We ran DFT-LDA on Sn₂OFBr (Cmme, No. 67) (+1.8% shear deformation between [010] and [001]) and found that its energy relative to the unstrained structure is 0.395 meV atom⁻¹ and its shear stress component is 0.348 GPa. When Lu₂Pd₂Ge (Immm, No. 71) is calculated with MACE-MPA-0 (machine-learned potential), the V/N is 19.8 Å³ per atom. Experimentally, unstrained Mn3ZnC (Pm-3m) has an ordered moment of 1.3 μB (powder, for Mn, 295 K, neutron diffraction). We ran r²SCAN+SOC on Mn₃ZnC (Pm3̄m, No. 221) (biaxially strained by -2.4% in the (110) plane) and found that its mean density of states in a window of roughly ±0.2 eV centred on E_F is 0.378 states/eV per atom, its maximum atom-resolved spin moment is 3.375 μB and its largest orbital moment magnitude on any atom is 0.002 μB. When AgSn₂ (Fm3̄m, No. 225) (biaxially strained by -0.8% in the (111) plane) is calculated with HSEsol, the energy relative to the unstrained structure is 0.303 meV atom⁻¹ and the average in-plane stress (tensile positive) is -0.190 GPa. When Al4P3Sb (R3m) is calculated with HSE12s+SOC, the calculated direct band gap is 1.149 eV. When Ag₂GaBO₄ (I4̄, No. 82) (ε_biax = +1.5% in the (001) plane, all other strains zero) is calculated with N12-SX, the calculated direct band gap is 2.305 eV, the energy relative to the unstrained structure is 4.343 meV atom⁻¹ and the average in-plane stress (tensile positive) is 4.519 GPa. When MgPtPd₂ (P4/mmm, No. 123) (biaxially strained by +1% in the (001) plane) is calculated with r2SCAN meta-GGA (remark: without LO-TO splitting), the highest-frequency Γ mode without LO–TO splitting is 259 cm^-1. We ran r2SCAN meta-GGA on TiV2CN2 (P3m1) and found that its degree of spin polarisation around E_F is -28.81 % and its maximum atom-resolved spin moment is 0.513 μB.